{"formula": "ZrWCrC", "sg": "P-6m2", "xc": "TPSS", "remark": "doubtful: it includes the strain energy of another functional's geometry", "formation energy from the elements [eV/atom]": 0.04}
{"formula": "LuOI", "sg": "P4/nmm", "case": "keeping the NpOI lattice", "xc": "HSE06+D3(BJ)", "calculated Eg [eV]": 4.13}
{"formula": "BaAg2IrF8", "sg": "P2/m", "xc": "optB88-vdW", "remark": "doubtful: it includes the strain energy of another functional's geometry", "formation energy from the elements [eV/atom]": -2.25}
{"formula": "LaTaO4", "sg": "Pbca", "xc": "DFT-LDA", "calculated minimum direct energy gap [eV]": 2.546}
{"formula": "Ti3Ga4", "sg": "Immm", "xc": "r2SCAN meta-GGA", "V/N [Å³ per atom]": 15.7}
{"formula": "Nb5Si3", "sg": "I4/mcm", "case": "-1.5% uniaxial strain along [100]", "xc": "HSE06 hybrid DFT", "V/N [Å³ per atom]": 15.8, "observed": "unstrained Nb5Si3 (I4/mcm): volume = 15.91 Å³/atom (diffraction)"}
{"formula": "GaBr2", "sg": "C2/m", "xc": "HSE06 hybrid DFT", "calculated Eg [eV]": 3.38}
{"formula": "SiI3At", "sg": "Pmn21", "case": "at a pressure of 2 GPa", "xc": "rev-vdW-DF2", "electron effective mass m* [m_0]": 0.60}
{"formula": "Co3Ni3Cu", "sg": "Cm", "xc": "HISS", "calculated Eg [eV]": 0.00}
{"formula": "Hf5Cd4Al", "sg": "P4/mmm", "case": "(001) plane strained biaxially by +1.5%, remaining dimensions unchanged", "xc": "HISS", "calculated Eg [eV]": 0.00}
{"formula": "Y4AuAsSe2", "sg": "P2/m", "xc": "DFT-LDA", "average DOS within approximately ±0.2 eV of the Fermi level [states/eV per atom]": 0.558}
{"formula": "Sn2H2Cl4", "sg": "P21/c", "xc": "rVV10", "formation energy from the elements [eV/atom]": -0.62}